formula & symmetry & case & theory & calculated band gap [eV] & experiment \\
\hline
rhombohedral ordered Cd$_{0.2}$Zn$_{0.8}$S$_{0.4}$Se$_{0.6}$ & R3m, no. 160 & - & optPBE-vdW & 1.20 & - \\
tetragonal AgAlGeO$_4$ & I-4, no. 82 & under biaxial strain of +2.4% in the (001) plane, other dimensions fixed & HLE17 & 1.79 & - \\
hexagonal Fe$_6$BGe$_2$ & P-62m, no. 189 & - & DFT-r2SCAN & 0.00 & - \\
Sn4SeS3 & Pm & - & N12 & 0.48 & SnS0.75Se0.25 (alloy, orthorhombic, Pnma): smallest direct gap 1.2 eV (film, UV-Vis transmission) \\
orthorhombic TiAlMo$_5$ & Fmm2, no. 42 & pressurized to 3 GPa & DFT-HSE06 & 0.00 & - \\
C9H11ClN2O & P-1 & at 1 GPa & optB88-vdW & 2.78 & - \\
triclinic C$_{10}$H$_{12}$N$_2$O$_8$Se$_2$ & P-1, no. 2 & - & r²SCAN0 & 6.20 & - \\
RbKH2S2O6 & P1 & - & mBEEF & 5.57 & - \\
monoclinic Ba$_2$Mg$_4$PdPt & Pm, no. 6 & - & DFT-HSE06 & 0.00 & - \\
Sb3Se4 & R-3m & - & rev-vdW-DF2 & 0.00 & - \\
trigonal cesium hexafluororhenate(IV) & P-3m1, no. 164 & - & DFT-HSE06 & 4.24 & - \\
AuPbBi & P3m1 & -1% biaxial strain in the (0001) plane & DFT-HSE06 & 0.00 & - \\